First-principles data

Calculations on a Se substitutional on S in Hg3STe2 in C2 (11.1% Se-doped) with HSE06 yield an a of 7.875 Å, a b of 4.822 Å, a lattice constant c of 10.18 Å, an average bond length at the dopant site (2 nearest neighbors) of 2.491 Å and a relative change in volume per atom of 0.452 %. Calculations on a S substitutional on O (site 8 of 9) in Ba2Ru7O18 in P-1 (substituted fraction x = 1/18) with r²SCAN (remark: doubtful) yield an a of 6.859 Å, a b of 7.187 Å, a lattice constant c of 7.612 Å, an average bond length at the dopant site (2 nearest neighbors) of 2.269 Å and a relative change in volume per atom of 3.227 %. Calculations on an In substitutional on Sn in V3Sn in P4/mmm (substituted fraction x = 1/8) with r²SCAN yield an a of 4.149 Å, a lattice constant c of 3.498 Å, an average bond length at the dopant site (12 nearest neighbors) of 2.793 Å and a relative change in volume per atom of -0.029 %. Calculations on a Fe substitutional on Mn in VMoMn4 in F-43m (substituted fraction x = 1/16) with r²SCAN yield an a of 6.571 Å, an average bond length at the dopant site (6 nearest neighbors) of 2.335 Å and a relative change in volume per atom of -0.221 %. Calculations on Cd6SeTe5 in P1 with HSE06 yield an a of 4.590 Å, a b of 7.511 Å and a lattice constant c of 12.14 Å. With r²SCAN, we obtain for a Fe substitutional on Rh in C15 LaRh2 (substituted fraction x = 1/16) an a of 7.654 Å, an average bond length at the dopant site (6 nearest neighbors) of 2.596 Å and a relative change in volume per atom of 0.024 %. With r²SCAN, we obtain for an Al substitutional on Sn (site 1 of 2) in Pb3Sn3S2Se4 in P-3m1 (substituted fraction x = 1/12) an a of 4.262 Å, a lattice constant c of 20.80 Å, an average bond length at the dopant site (6 nearest neighbors) of 2.645 Å and a relative change in volume per atom of -0.706 %. Calculations on RuIn3 in P42/mnm with r²SCAN yield an a of 7.022 Å, a lattice constant c of 7.298 Å, a density of 8.224 g/cm^3, a mean nearest-neighbor separation of 2.669 Å and a min. internuclear distance of 2.652 Å. Experimentally, it has a = 7.003, c = 7.247 Å (diffraction). Calculations on Mo3ReS5Se3 in Cm with r2SCAN+rVV10 yield an a of 26.00 Å, a b of 3.202 Å and a lattice constant c of 5.576 Å. Calculations on MgCd2Hg2Te5 in Cm with r²SCAN yield an a of 15.34 Å, a b of 4.639 Å and a lattice constant c of 11.33 Å. With GGA-PBEsol, we obtain for Cu3SbSe4 in I-42m an a of 5.632 Å, a lattice constant c of 11.20 Å, a density of 5.875 g/cm^3, a mean nearest-neighbor separation of 2.407 Å and an average distance from Se to its 4 nearest neighbors of 2.439 Å. Measurements on it find a = 5.654, c = 11.256 Å (298 K) and a density of 6 g/cm³ (298 K, pycnometric). With r²SCAN, we obtain for YPt2Ge in P63/mmc an a of 4.343 Å and a lattice constant c of 9.116 Å.